DFT results

We ran HSE06@PBE on a neutral S-on-Pb antisite (next to 6 Te) in Pb4SnS2Te3 (C2/m) (30-atom cell) and found that its calculated largest gap near E<sub>F</sub> is 0.516 eV and its calculated occupied-unoccupied gap is 0.516 eV.
We ran HSE06@PBE on a sheet of Bi4SSeTe4 (C2/m) (2 layers) and found that its electron affinity χ is 4.40 eV.
When a neutral Ge vacancy (site 2 of 5) in Ge5Si3 (P3m1) (32-atom cell) is calculated with GGA-PBE (remark: doubtful: the moment doesn't fit the electron count, so bands are partly filled on this k-mesh), the total spin moment per cell is 0.555 Bohr magnetons and the maximum local spin moment is 0.031 Bohr magnetons.
We ran GGA-PBEsol on Mo<sub>2</sub>Pt<sub>3</sub>Pd (Pmm2) and found that its a is 2.740 Å, its lattice parameter b is 3.924 Å, its cell length c is 8.232 Å, its mass density is 16.57 g/cc, its mean distance to the closest neighbouring atom is 2.710 Å and its shortest interatomic distance is 2.687 Å.
When MgCdZn<sub>2</sub>Se<sub>4</sub> (Cm) is calculated with GGA-PBE, the calculated energy band gap is 1.32 eV.
When a neutral P vacancy (V<sub>P</sub>) in filled skutterudite LaFe<sub>4</sub>P<sub>12</sub> (34-atom cell, from the pure elements) is calculated with GGA-PBE, the energy of formation is 2.93 eV.
We ran GGA-PBEsol on Zn replacing Cr (Zn<sub>Cr</sub>) in CuCrS<sub>2</sub> (R3m) (1 in 7) and found that its total spin moment per cell is 17.02 Bohr magnetons and its maximum local spin moment is 2.764 Bohr magnetons.
When the (0 0 1) face of TiCoSi (Pnma) (10.2 Å film) is calculated with SevenNet-l3i5 (machine-learned potential), the surface energy per unit area is 2.28 J/m2.
We ran GGA-PBEsol on the (11-20) face of InGa<sub>2</sub>Al<sub>2</sub>P<sub>5</sub> (R3m) (5.9 Å film) and found that its electron affinity χ is 5.06 eV.
When the (11-20) surface of In2AlNSb2 (P3m1) (6.2 Å film) is calculated with optB88-vdW, the E<sub>vac</sub> − E<sub>VBM</sub> is 4.74 eV.
We ran DFT-LDA on HfZrC2 (R-3m) (remark: doubtful) and found that its density of states N(E) averaged over approximately E<sub>F</sub> ± 0.4 eV is 0.145 states/eV per atom.
When ordered Zr<sub>0.5</sub>Ti<sub>0.5</sub>N (Pmmn) is calculated with GGA-PBEsol (remark: doubtful: it includes the strain energy of another functional's geometry), the enthalpy of formation is -1.83 eV atom⁻¹.
We ran vdW-DF on the (1 1 0) face of cubic AlAs (4.0 Å film) and found that its surface energy per unit area is 0.64 J/m2.
When the (0 0 1) face of B1 ScN (9.0 Å film) is calculated with LDA (VWN) (remark: doubtful: it includes the strain energy of another functional's geometry), the surface energy per unit area is 1.53 J/m2.
When NaLiTa<sub>2</sub>O<sub>6</sub> (R3) is calculated with GGA-PBEsol, the C<sub>44</sub> is 23.42 GPa, the highest Γ-point phonon frequency of the simulation cell is 783.6 1/cm, the Voigt-Reuss-Hill Poisson ratio ν<sub>VRH</sub> is 0.300, the polycrystalline longitudinal sound velocity is 4.536 km/s, the aggregate shear-wave velocity V<sub>S</sub> is 2.423 km/s and the θ<sub>D</sub>^el is 351.8 K.
In the lab, ZrSSe (alloy, P-3m1) shows a band gap of 1.32 eV (optical absorption). We ran r2SCAN+D3(BJ) on ZrSSe (C2/m) and found that its calculated energy band gap is 0.75 eV.